Computed values

Crystal & Symmetry & Case & Theory & Remark & Result & experiment \\
\hline
CaIrAs & P-6m2 & - & LDA (VWN) & - & electronic DOS in a window of about ±0.2 eV centered on the Fermi energy 0.628 states/eV per atom; average v_F 5.139 10⁵ m/s & - \\
Ba3PtAu2As3 & R32 & - & hybrid DFT (HSE06) & - & electronic DOS in a window of about ±0.2 eV centered on the Fermi energy 0.156 states/eV per atom & - \\
γ′-trinickel aluminide & - & under biaxial strain of +1.2% in the (110) plane & HISS & - & electronic DOS in a window of about ±0.2 eV centered on the Fermi energy 0.218 states/eV per atom; electron spin polarization in an energy window around E_F 25.12 %; highest spin magnetic moment among all atomic sites 0.555 Bohr magnetons; strain energy per atom 3.817 meV atom⁻¹; average in-plane normal stress (+ tensile, − compressive) 4.348 GPa & unstrained Ni3Al (cubic Cu3Au type (L1_2), Pm-3m): ordered moment = 0.075 μB (for Ni, magnetisation) \\
MgHfIrRh & F-43m & - & HISS & - & electronic DOS in a window of about ±0.2 eV centered on the Fermi energy 0.061 states/eV per atom; Hill shear modulus 107.2 GPa; E_Hill 272.2 GPa; elastic stiffness coefficient c11 325.2 GPa; elastic stiffness coefficient c12 133.1 GPa; elastic stiffness coefficient c44 115.3 GPa & - \\
α-yttrium dicarbide & - & - & MS2 & - & electronic DOS in a window of about ±0.2 eV centered on the Fermi energy 0.254 states/eV per atom; average v_F 9.337 10⁵ m/s & - \\
Cd2Pb2BiAs3 & C2 & - & optB88-vdW & - & electronic DOS in a window of about ±0.2 eV centered on the Fermi energy 0.122 states/eV per atom & - \\
WCo & P4/mmm & - & DFT-LDA & - & electronic DOS in a window of about ±0.2 eV centered on the Fermi energy 0.622 states/eV per atom; average v_F 5.172 10⁵ m/s; directionally averaged bare plasma frequency 6.623 eV; bare in-plane plasma frequency ω_p,ab 7.040 eV; intraband plasma energy for polarisation parallel to the c axis 5.700 eV; mean ρ_0 × λ over crystal directions 7.487 10⁻¹⁶ Ω m² & - \\
PtCoO2 & R-3m & +1.5% shear strain between [1-100] and [11-20] & r2SCAN+SOC & - & electronic DOS in a window of about ±0.2 eV centered on the Fermi energy 0.113 states/eV per atom; strain energy per atom 0.766 meV atom⁻¹; shearing stress (τ) 1.621 GPa & - \\
CdZr2Al & P4/mmm & - & DFT (r2SCAN) & - & electronic DOS in a window of about ±0.2 eV centered on the Fermi energy 0.669 states/eV per atom; average v_F 3.934 10⁵ m/s; Hill shear modulus 47.52 GPa; E_Hill 122.7 GPa; elastic stiffness coefficient c11 141.4 GPa; elastic stiffness coefficient c12 87.29 GPa & - \\
FeCoNi2 & P4/mmm & under biaxial strain of +1% in the (001) plane & DFT (PBEsol) & - & electronic DOS in a window of about ±0.2 eV centered on the Fermi energy 0.787 states/eV per atom; average v_F 3.213 10⁵ m/s; electron spin polarization in an energy window around E_F -58.22 %; highest spin magnetic moment among all atomic sites 2.737 Bohr magnetons; strain energy per atom 2.366 meV atom⁻¹; average in-plane normal stress (+ tensile, − compressive) 3.110 GPa & - \\
In3Se2S2 & C2/m & under biaxial strain of -1.5% in the (001) plane & DFT-LDA & - & electronic DOS in a window of about ±0.2 eV centered on the Fermi energy 0.176 states/eV per atom; strain energy per atom 3.677 meV atom⁻¹; average in-plane normal stress (+ tensile, − compressive) -1.765 GPa & - \\
Cu2ZrP2 & P-3m1 & +3% uniaxial strain parallel to [0001] & MS-PBEl & - & electronic DOS in a window of about ±0.2 eV centered on the Fermi energy 0.148 states/eV per atom; strain energy per atom 6.368 meV atom⁻¹; σ_uniaxial (tensile > 0) 5.445 GPa & - \\
InTi2AlSb4 & R3m & - & DFT (PBEsol) & - & electronic DOS in a window of about ±0.2 eV centered on the Fermi energy 0.598 states/eV per atom; electron spin polarization in an energy window around E_F -17.38 %; highest spin magnetic moment among all atomic sites 0.780 Bohr magnetons & - \\
MgNi3Ag2 & P-3m1 & - & SCAN & - & electronic DOS in a window of about ±0.2 eV centered on the Fermi energy 0.597 states/eV per atom & - \\
V5Si & R-3m & at the lattice parameters of Ti5Si & DFT (PBEsol) & doubtful: a control may not isolate what it is meant to, or may not be quite as described & electronic DOS in a window of about ±0.2 eV centered on the Fermi energy 1.330 states/eV per atom & - \\
Pd3TeS3Se2 & P3m1 & at the lattice parameters of Pt3TeS3Se2 & vdW-DF2 & - & electronic DOS in a window of about ±0.2 eV centered on the Fermi energy 0.396 states/eV per atom & - \\
Mo2Nb2CN3 & Pmm2 & - & hybrid DFT (HSE06) & - & electronic DOS in a window of about ±0.2 eV centered on the Fermi energy 0.219 states/eV per atom & - \\
TiMo2Si2C5 & R3m & under biaxial strain of +2% in the (0001) plane & optPBE-vdW & - & electronic DOS in a window of about ±0.2 eV centered on the Fermi energy 0.429 states/eV per atom; strain energy per atom 9.839 meV atom⁻¹; average in-plane normal stress (+ tensile, − compressive) 6.476 GPa & - \\
BaPdAgCd & R3m & - & DFT (r2SCAN) & - & electronic DOS in a window of about ±0.2 eV centered on the Fermi energy 0.421 states/eV per atom; average v_F 6.277 10⁵ m/s; directionally averaged bare plasma frequency 4.567 eV; bare in-plane plasma frequency ω_p,ab 5.165 eV; intraband plasma energy for polarisation parallel to the c axis 3.038 eV; mean ρ_0 × λ over crystal directions 18.08 10⁻¹⁶ Ω m² & - \\
SrZn2SnGe & I4mm & on the lattice of SrZn2GaGe & DFT (r2SCAN) & - & electronic DOS in a window of about ±0.2 eV centered on the Fermi energy 0.249 states/eV per atom; directionally averaged bare plasma frequency 3.844 eV; bare in-plane plasma frequency ω_p,ab 4.143 eV; intraband plasma energy for polarisation parallel to the c axis 3.163 eV; mean ρ_0 × λ over crystal directions 26.65 10⁻¹⁶ Ω m²; basal-plane ρλ 24.64 10⁻¹⁶ Ω m² & - \\
AlRh & I41/amd & at the lattice parameters of AlCu & SCAN & - & electronic DOS in a window of about ±0.2 eV centered on the Fermi energy 0.672 states/eV per atom; average v_F 4.350 10⁵ m/s & - \\
Ba2HgGe & Fm-3m & at the lattice parameters of Sr2HgGe & DFT (r2SCAN) & - & electronic DOS in a window of about ±0.2 eV centered on the Fermi energy 0.069 states/eV per atom & - \\
AgCu & R-3m & at the lattice parameters of PtCu & AM05 & - & electronic DOS in a window of about ±0.2 eV centered on the Fermi energy 0.273 states/eV per atom; average v_F 12.40 10⁵ m/s; directionally averaged bare plasma frequency 9.180 eV; bare in-plane plasma frequency ω_p,ab 9.239 eV; intraband plasma energy for polarisation parallel to the c axis 9.061 eV; mean ρ_0 × λ over crystal directions 7.352 10⁻¹⁶ Ω m² & - \\
BaRhSi2 & R-3m & - & DFT-LDA & - & electronic DOS in a window of about ±0.2 eV centered on the Fermi energy 0.683 states/eV per atom; average v_F 3.884 10⁵ m/s & - \\
AgMgBi & C2/m & - & hybrid DFT (HSE06) & - & electronic DOS in a window of about ±0.2 eV centered on the Fermi energy 0.053 states/eV per atom & - \\
InSn & P4/mmm & - & hybrid DFT (HSE06) & - & electronic DOS in a window of about ±0.2 eV centered on the Fermi energy 0.439 states/eV per atom; average v_F 12.17 10⁵ m/s & - \\
YTi3 & Cmcm & - & DFT (PBEsol) & - & electronic DOS in a window of about ±0.2 eV centered on the Fermi energy 1.020 states/eV per atom; Hill shear modulus 39.00 GPa; E_Hill 101.6 GPa; ν (Hill average) 0.302; v_L (polycrystal) 5.291 km s⁻¹; transverse elastic wave velocity in the polycrystal 2.817 km s⁻¹ & - \\
CaFeCoP2 & I-4m2 & at the lattice parameters of BaFeCoP2 & DFT (PBEsol) & - & electronic DOS in a window of about ±0.2 eV centered on the Fermi energy 0.458 states/eV per atom & - \\
SrYB2O6 & R-3 & - & HISS & doubtful: the average over energy may be far from the value at the Fermi level itself, and can even change the other way & electronic DOS in a window of about ±0.2 eV centered on the Fermi energy 0.698 states/eV per atom & - \\
MgAgSe2O6 & C2/m & -1.2% uniaxial strain parallel to [100] & HSE12 & - & electronic DOS in a window of about ±0.2 eV centered on the Fermi energy 0.144 states/eV per atom; strain energy per atom 0.213 meV atom⁻¹; σ_uniaxial (tensile > 0) -0.366 GPa & - \\
WRuNi2 & I4/mmm & - & WC & - & electronic DOS in a window of about ±0.2 eV centered on the Fermi energy 1.085 states/eV per atom; energy relative to the I-4m2 phase 29.45 meV atom⁻¹ & - \\
K2SrIn & P4/mmm & - & hybrid DFT (HSE06) & - & electronic DOS in a window of about ±0.2 eV centered on the Fermi energy 0.889 states/eV per atom; Hill shear modulus 3.41 GPa; E_Hill 8.94 GPa; elastic stiffness coefficient c11 12.31 GPa; elastic stiffness coefficient c12 3.62 GPa; elastic stiffness coefficient c13 7.02 GPa & - \\